Calculated properties

- Zr4Cr3N7 (space group C2/m), -1% uniaxial strain along [100]: GGA-PBEsol net magnetic moment 0.50 μB/atom
- La4InSnGe4 (space group P4/m): GGA-PBE (remark: doubtful) density of states within about 0.2 eV of the Fermi level 0.475 states/eV per atom
- LaAsO4 (space group I41/amd): PBE+D3(BJ) volume 15.3 Å³/atom
- Cr2CN (space group R-3m), spin-restricted: GGA-PBEsol lattice constant a 2.839 Å, lattice constant c 13.99 Å, density 6.636 g/cm³, mean distance to the nearest neighbour 2.002 Å
- NiSc (space group Pm-3m): r²SCAN volume 15.7 Å³/atom; vs measured: volume = 15.94 Å³/atom (diffraction)
- Ga2B3N4As (space group R3m), (0001) biaxial strain, ε∥ = +2.4%, ε⊥ = 0: r²SCAN density of states within about 0.2 eV of the Fermi level 0.117 states/eV per atom
- rock-salt KCl: GW (G0W0@LDA) computed band gap 8.12 eV; vs measured: band gap = 8.7 eV
- K2CoPdF6 (space group P4/mmm), with the lattice vectors of K2CoNiF6: DFT-LDA (remark: doubtful: a missing or small moment may come from starting with too little spin, or none) density of states within about 0.2 eV of the Fermi level 0.601 states/eV per atom, spin polarisation near the Fermi level -67.12 %
- rutile GeO2 (space group P42/mnm): GGA-PBE volume 9.8 Å³/atom; vs measured: volume = 9.22 Å³/atom (diffraction)
- HfSn3S8, nanosheet, biaxially strained in plane by -1%: HSE06@PBE electron affinity 5.46 eV
- SrCaGaTaO6 (space group I-4), +2.4% (001) biaxial strain: mBJ computed band gap 5.37 eV
- rock-salt TiN (space group Fm-3m), uniaxially strained by +1% along [001]: GGA-PBE lowest optical phonon at the zone centre (negative if imaginary) 471.7 cm⁻¹
- SnSiO4 (space group F-43m): B3LYP computed smallest direct gap 5.032 eV
- ZnSnO2 (space group P4/nmm): DFT-LDA (remark: doubtful: it includes the strain energy of another functional's geometry) formation energy -1.28 eV/atom
- Ga3PAsSb (space group Imm2): r2SCAN+rVV10 computed smallest direct gap 0.784 eV
- CuGaO2 (space group P4/mmm): PBE+rVV10L volume 10.3 Å³/atom; vs measured: CuGaO2 (R-3m): volume = 11.32 Å³/atom (diffraction)
- MgZn2PAs (space group P3m1): GGA-PBEsol lowest optical phonon at the zone centre (negative if imaginary) 86.87 cm⁻¹
- InGa2P3 (space group I-4m2): GGA-PBEsol elastic Debye temperature 373.7 K
- SnWO5 (space group Pm), +0.75% (001) biaxial strain: GGA-PBEsol (remark: doubtful: the gap is so narrow that the bands may be inverted) mean electron effective mass 0.45 m_e
- Mg2SSe (space group P-4m2): GGA-PBE shear modulus (Hill average) 17.97 GPa, Young's modulus (Hill average) 48.17 GPa, elastic constant C11 80.49 GPa, elastic constant C12 27.18 GPa, elastic constant C13 43.62 GPa
- SrPbTi2O6 (space group Pmm2), +1.5% shear strain between [001] and [100]: GGA-PBEsol (remark: doubtful: two programs disagree under PBEsol) hole mass (harmonic mean over directions) 0.965 m_e
- β-Li2SO4, uniaxial ε_[010] = -3%, ε⊥ = 0: HSE06@PBE computed smallest direct gap 8.112 eV
- ilmenite-type LiNbO3 (space group R-3), -1.2% (0001) biaxial strain: r2SCAN+D3(BJ) energy relative to the unstrained cell 3.485 meV/atom, mean in-plane stress, positive in tension -4.243 GPa
- MgZn3S2Se2 (space group P3m1), uniaxially strained by -0.75% along [0001]: HSE computed band gap 2.61 eV
- VSe2, nanosheet: GGA-PBEsol lowest optical phonon at the zone centre (negative if imaginary) 145.1 cm⁻¹
- NbN (space group Fm-3m): rev-vdW-DF2 density of states within about 0.2 eV of the Fermi level 0.494 states/eV per atom
- HgSiBi2 (space group P3m1), under 6 GPa: GGA-PBEsol density of states within about 0.2 eV of the Fermi level 0.474 states/eV per atom, mean Fermi velocity 5.374 10⁵ m/s
- Al2GaN2As (space group P3m1): GGA-PBEsol formation energy -0.65 eV/atom
- Cd2Zn3SeTe4 (space group Imm2): PET-MAD-S 1.6 (machine-learned potential) lowest optical phonon at the zone centre (negative if imaginary) 31.75 cm⁻¹
- Sn8S3Se3Te2 (space group Pm): GGA-PBE computed smallest direct gap 0.532 eV
- CoCuTe3 (space group C2/m), (001) biaxial strain, ε∥ = +2%, ε⊥ = 0: rev-vdW-DF2 mean distance to the nearest neighbour 2.605 Å, shortest distance from Co to its first shell of neighbours 2.385 Å, longest distance from Co to its first shell of neighbours 2.613 Å
- Si2N2O (space group Cmc21), at 4 GPa: GGA-PBEsol computed band gap 5.24 eV